Calculations on Ba$_2$SnTiO$_6$ (P4mm, tetragonal) (P4mm before relaxation) with DFT-r2SCAN yield an energy of formation of -2.98 eV per atom.
Calculations on LuSi2NbO8 (I-4m2) (+3% biaxial strain in the (001) plane) with HSE06@PBE yield a computed smallest direct gap of 4.927 eV.
Calculations on La$_3$AgGeS$_7$ (P6$_3$, hexagonal) ((0001) plane strained biaxially by +2%) with DFT-r2SCAN yield a volume of 23.9 Å³ per atom.
With DFT-PBE, we obtain for wurtzite ZnTe a volume of 29.5 Å³ per atom. Experiment gives ZnTe (P63mc) a volume of 27.59 Å³/atom (diffraction).
With DFT (LDA), we obtain for Ga3Al4P7 (R3m) (R3m order with 29% unlike pairs) (remark: doubtful: it includes the strain energy of another functional's geometry) an energy of formation of -0.52 eV per atom.
With PET-MAD-S 1.6 (machine-learned potential), we obtain for In2NAs (R3m) an energy of formation of -0.01 eV per atom.
With DFT-PBEsol, we obtain for NaAuH2O2 (Pm) a mean distance from the Au site to its 10 nearest neighbours of 2.520 Å.
With PET-OMat-S (machine-learned potential), we obtain for BaCaMn$_2$O$_6$ (P-6m2, hexagonal) a lowest optical phonon at the zone centre (negative if imaginary) of -137.1 cm⁻¹.